With r²SCAN, we obtain for MgTi2O5 (Cmc21) (at 300 K) an a-axis lattice thermal conductivity of 7.1 W/(m·K), a lattice thermal conductivity κl in the b direction of 5.3 W/(m·K) and a c-axis lattice thermal conductivity of 6.4 W/(m·K). With r²SCAN, we obtain for pyrochlore Dy2Tc2O7 (at 300 K) a phonon thermal conductivity of 3.3 W/(m·K), a lattice thermal conductivity κ_pure of isotopically pure material of 3.3 W/(m·K), a lattice thermal conductivity including grain-boundary scattering (100 nm grains) of 2.3 W/(m·K), a thermal diffusivity α (lattice only) of 1.2 mm²/s, a heat capacity at constant volume (Cv) of 2.66 MJ/(m³ K) and a heat-capacity-weighted anharmonic phonon linewidth as a percentage of frequency of 3.8. With r2SCAN+rVV10, we obtain for C8H10O8P2U (P21/c) (at 300 K) an a-axis lattice thermal conductivity of 1.3 W/(m·K), a lattice thermal conductivity κl in the b direction of 1.2 W/(m·K) and a c-axis lattice thermal conductivity of 1.0 W/(m·K). Calculations on ScInTe3 (Cmc21) (at 600 K) with r2SCAN+rVV10 yield a phonon thermal conductivity of 1.2 W/(m·K), a lattice thermal conductivity κ_pure of isotopically pure material of 1.2 W/(m·K), a lattice thermal conductivity including grain-boundary scattering (100 nm grains) of 0.89 W/(m·K), a thermal diffusivity α (lattice only) of 0.97 mm²/s, a heat capacity at constant volume (Cv) of 1.24 MJ/(m³ K) and a heat-capacity-weighted anharmonic phonon linewidth as a percentage of frequency of 4.1. With r²SCAN, we obtain for BaRuSbO6 (P312) (at 300 K) an a-axis lattice thermal conductivity of 7.9 W/(m·K), a lattice thermal conductivity κl in the b direction of 7.9 W/(m·K) and a c-axis lattice thermal conductivity of 3.5 W/(m·K). Calculations on MnPO4 (manganic phosphate) (C2/c) (at 300 K) with r2SCAN+U yield an a-axis lattice thermal conductivity of 10 W/(m·K), a lattice thermal conductivity κl in the b direction of 9.7 W/(m·K) and a c-axis lattice thermal conductivity of 6.5 W/(m·K). Calculations on tetragonal tantalum metal (P-421m) (at 600 K) with r²SCAN (remark: metallic, and in good metals electrons carry most of the heat; by r2SCAN, their part is 3.7 W/(m K) at 300 K; the lattice part leaves out scattering by electrons, so may be too high) yield an a-axis lattice thermal conductivity of 3.3 W/(m·K), a lattice thermal conductivity κl in the b direction of 3.3 W/(m·K) and a c-axis lattice thermal conductivity of 5.9 W/(m·K). Calculations on α-MoO3 (Pnma) (at 300 K) with r2SCAN+rVV10 yield a phonon thermal conductivity of 8.1 W/(m·K), a lattice thermal conductivity κ_pure of isotopically pure material of 8.2 W/(m·K), a lattice thermal conductivity including grain-boundary scattering (100 nm grains) of 6.2 W/(m·K), a thermal diffusivity α (lattice only) of 3.4 mm²/s, a heat capacity at constant volume (Cv) of 2.42 MJ/(m³ K) and a heat-capacity-weighted anharmonic phonon linewidth as a percentage of frequency of 2.0. Calculations on SrMoO4 (Cmcm) (at 300 K) with r²SCAN yield an a-axis lattice thermal conductivity of 4.2 W/(m·K), a lattice thermal conductivity κl in the b direction of 3.7 W/(m·K) and a c-axis lattice thermal conductivity of 2.9 W/(m·K). As measured, SrMoO4 (I41/a) has a thermal conductivity of 4.2 W/(m K) (in the basal plane, 300 K). As measured, SrMoO4 (tetragonal, I41/a) has a thermal conductivity of 4.2 W/(m K) (single crystal, along c, 300 K). With r²SCAN, we obtain for olivine-type NaGdGeO4 (at 600 K) an a-axis lattice thermal conductivity of 1.8 W/(m·K), a lattice thermal conductivity κl in the b direction of 2.5 W/(m·K) and a c-axis lattice thermal conductivity of 1.9 W/(m·K). With r²SCAN, we obtain for SrMg3Si2 (C2/m) (at 600 K) (remark: metallic, and in good metals electrons carry most of the heat; the lattice part leaves out scattering by electrons, so may be too high) a phonon thermal conductivity of 1.2 W/(m·K), a lattice thermal conductivity κ_pure of isotopically pure material of 1.2 W/(m·K), a lattice thermal conductivity including grain-boundary scattering (100 nm grains) of 1.1 W/(m·K), a thermal diffusivity α (lattice only) of 0.69 mm²/s, a heat capacity at constant volume (Cv) of 1.78 MJ/(m³ K) and a heat-capacity-weighted anharmonic phonon linewidth as a percentage of frequency of 4.8. With r²SCAN, we obtain for InGaN2 (Pmc21) (at 600 K) a phonon thermal conductivity of 31 W/(m·K), a lattice thermal conductivity κ_pure of isotopically pure material of 32 W/(m·K), a lattice thermal conductivity including grain-boundary scattering (100 nm grains) of 15 W/(m·K), a thermal diffusivity α (lattice only) of 11 mm²/s, a heat capacity at constant volume (Cv) of 2.85 MJ/(m³ K) and a heat-capacity-weighted anharmonic phonon linewidth as a percentage of frequency of 0.70. With r²SCAN, we obtain for Ca2RhZrO6 (P21/c) (at 300 K) a phonon thermal conductivity of 6.3 W/(m·K), a lattice thermal conductivity κ_pure of isotopically pure material of 6.4 W/(m·K), a lattice thermal conductivity including grain-boundary scattering (100 nm grains) of 4.3 W/(m·K), a thermal diffusivity α (lattice only) of 2.3 mm²/s, a heat capacity at constant volume (Cv) of 2.74 MJ/(m³ K) and a heat-capacity-weighted anharmonic phonon linewidth as a percentage of frequency of 1.9. Calculations on double perovskite Ca2NiWO6 (at 300 K) with r2SCAN+U yield a phonon thermal conductivity of 5.1 W/(m·K), a lattice thermal conductivity κ_pure of isotopically pure material of 5.1 W/(m·K), a lattice thermal conductivity including grain-boundary scattering (100 nm grains) of 3.7 W/(m·K), a thermal diffusivity α (lattice only) of 1.8 mm²/s, a heat capacity at constant volume (Cv) of 2.81 MJ/(m³ K) and a heat-capacity-weighted anharmonic phonon linewidth as a percentage of frequency of 2.1. With r²SCAN, we obtain for Sr2CaF6 (Immm) (at 300 K) an a-axis lattice thermal conductivity of 5.6 W/(m·K), a lattice thermal conductivity κl in the b direction of 5.1 W/(m·K) and a c-axis lattice thermal conductivity of 5.1 W/(m·K). Calculations on La2Ti2O7 (lanthanum dititanate) (C2/m) (at 300 K) with r²SCAN yield an a-axis lattice thermal conductivity of 5.2 W/(m·K), a lattice thermal conductivity κl in the b direction of 2.7 W/(m·K) and a c-axis lattice thermal conductivity of 3.5 W/(m·K). With r2SCAN+U, we obtain for defect antifluorite Li6CoO4 (at 600 K) a phonon thermal conductivity of 3.2 W/(m·K), a lattice thermal conductivity κ_pure of isotopically pure material of 3.2 W/(m·K), a lattice thermal conductivity including grain-boundary scattering (100 nm grains) of 2.9 W/(m·K), a thermal diffusivity α (lattice only) of 0.74 mm²/s, a heat capacity at constant volume (Cv) of 4.27 MJ/(m³ K) and a heat-capacity-weighted anharmonic phonon linewidth as a percentage of frequency of 6.7. Calculations on BaGa2O4 (barium gallate) (Cmc21) (at 300 K) with r²SCAN yield an a-axis lattice thermal conductivity of 2.4 W/(m·K), a lattice thermal conductivity κl in the b direction of 2.2 W/(m·K) and a c-axis lattice thermal conductivity of 2.5 W/(m·K). Calculations on YNb3S6 (P63/mcm) (at 300 K) with r²SCAN yield an a-axis lattice thermal conductivity of 15 W/(m·K), a lattice thermal conductivity κl in the b direction of 15 W/(m·K) and a c-axis lattice thermal conductivity of 6.3 W/(m·K). With r2SCAN+rVV10, we obtain for RbSmS2 (R-3m) (at 600 K) an a-axis lattice thermal conductivity of 2.2 W/(m·K), a lattice thermal conductivity κl in the b direction of 2.2 W/(m·K) and a c-axis lattice thermal conductivity of 1.3 W/(m·K). Calculations on Bi2FePd3O8 (P-1) (at 600 K) with r2SCAN+U (remark: metallic, and in good metals electrons carry most of the heat; the lattice part leaves out scattering by electrons, so may be too high) yield an a-axis lattice thermal conductivity of 1.9 W/(m·K), a lattice thermal conductivity κl in the b direction of 2.7 W/(m·K) and a c-axis lattice thermal conductivity of 2.4 W/(m·K). With r²SCAN, we obtain for Ba4InTaO8 (Cmmm) (at 600 K) an a-axis lattice thermal conductivity of 2.0 W/(m·K), a lattice thermal conductivity κl in the b direction of 1.5 W/(m·K) and a c-axis lattice thermal conductivity of 1.8 W/(m·K). Calculations on Mg2FeO4 (Cmmm) (at 300 K) with r2SCAN+U yield an a-axis lattice thermal conductivity of 16 W/(m·K), a lattice thermal conductivity κl in the b direction of 15 W/(m·K) and a c-axis lattice thermal conductivity of 40 W/(m·K). With r²SCAN, we obtain for Sc6WO12 (R-3) (at 600 K) an a-axis lattice thermal conductivity of 3.1 W/(m·K), a lattice thermal conductivity κl in the b direction of 3.1 W/(m·K) and a c-axis lattice thermal conductivity of 3.8 W/(m·K).